DFT results

PET-OMAD-S (machine-learned potential) predicts that substitutional arsenic on the phosphorus site (As_P) in antifluorite diiridium phosphide (1 in 8) has a substitution energy of 1.63 eV.
DFT (PBEsol) predicts that rock-salt tin telluride (001) (space group Fm-3m) (9.4 Å film) has a mean distance to the nearest neighbour of 3.043 Å, a distance between the film's outermost nuclei of 6.163 Å and a shortest distance between two atoms of 3.005 Å.
SevenNet-0 (machine-learned potential) predicts that a neutral vacant gallium site (Va_Ga) in gallium vanadium carbide GaVC2 (space group R3m) (28-atom cell, from the pure elements) has a formation energy of 4.08 eV.
LAK gives substitutional cadmium on the copper site (Cd_Cu) in β-copper(I) iodide (space group P63mc) (1 in 18) (remark: doubtful) a net spin moment of the cell of 1 μB.
PET-OMat-S (machine-learned potential) gives W2MoGeSi5 (010) (space group Cm) (4.6 Å film) a surface energy of 1.89 J/m2.
DFT (PBEsol) predicts that the (11-20) surface of MgCdZnO3 (space group P3m1) (6.2 Å film) has a surface energy of 1.44 J/m2.
DFT-LDA predicts that a neutral vacant nitrogen site (Va_N) (site 2 of 2) in In6N2As3Sb (space group P3m1) (36-atom cell, from the pure elements) has a formation energy of -0.41 eV.
r2SCAN meta-GGA gives a sheet of ZrSnSe4 (space group C2/m) (1 layer) a density of states within about 0.2 eV of the Fermi level of 0.163 states/eV per atom.
PET-OMat-S (machine-learned potential) gives the (010) surface of GeSi3C4 (space group Cm) (4.3 Å film) a surface energy of 1.40 J/m2.
r2SCAN meta-GGA predicts that the (110) face of hafnium niobium carbide Hf4NbC5 (space group I4/mmm) (9.1 Å film) has a work function of 3.75 eV.
HSE06 hybrid DFT predicts that Cd2Zn2TeSe3 (space group R3m) (remark: doubtful: it includes the strain energy of another functional's geometry) has an energy of mixing from CdZnTe2 and CdZnSe2 in the R3m structure of 36.98 meV/atom.
DFT (PBE) predicts that chalcopyrite copper indium telluride (110) (6.7 Å film) has an electron affinity of 4.30 eV.
DFT (PBE) predicts that tin antimonide (100) (space group P4/mmm) (9.3 Å film) has a mean distance to the nearest neighbour of 2.997 Å, a distance between the film's outermost nuclei of 6.055 Å and a shortest distance between two atoms of 2.966 Å.
r2SCAN+rVV10 predicts that Heusler Ni2MnSn (110) (4.2 Å film) (remark: doubtful: it includes the strain energy of another functional's geometry) has a surface energy of 1.55 J/m2.
DFT (PBE) predicts that the (0001) face of Ti-W compound TiW4 (space group R-3m) (13.8 Å film) has a surface energy of 3.25 J/m2.
DFT (PBE) predicts that the Hf-Os compound HfOs2 (space group P63/mmc) has a volume of 16.8 Å³/atom.
DFT-LDA gives orthorhombic manganese phosphide (space group Pnma) a density of states within about 0.2 eV of the Fermi level of 0.511 states/eV per atom, a spin polarisation near the Fermi level of -50.98 % and a largest spin moment on one atom of 1.611 μB. Measurements on it find an ordered moment of 1.3 μB (for Mn).
SCAN predicts that the hafnium tantalum niobium carbide HfTaNb2C4 (space group P4/mmm) (remark: doubtful) has a density of states within about 0.4 eV of the Fermi level of 0.316 states/eV per atom.
DFT (PBE) predicts that the Sr-Ag-Au compound SrAgAu4 (space group Cmmm) has a mean distance from Au to its 6 nearest neighbours of 2.856 Å.
DFT (PBE) gives rutile-type iridium oxide a density of states within about 0.2 eV of the Fermi level of 0.476 states/eV per atom.
r2SCAN meta-GGA predicts that Ti2CN (space group R-3m) has a density of states within about 0.4 eV of the Fermi level of 0.297 states/eV per atom.
DFT (PBE) gives LiAgTaNbO6 (space group C2) a calculated band gap of 2.37 eV.
DFT (PBE) predicts that the (100) face of titanium iridium oxide TiIrO4 (space group Cmmm) (12.7 Å film) has a work function of 5.79 eV.
r2SCAN meta-GGA predicts that Al5InPAs5 (space group Pm) has a hole mass (harmonic mean over directions) of 0.282 m_e and an energy of mixing from In6PAs5 and Al6PAs5 in the Pm structure of 13.21 meV/atom.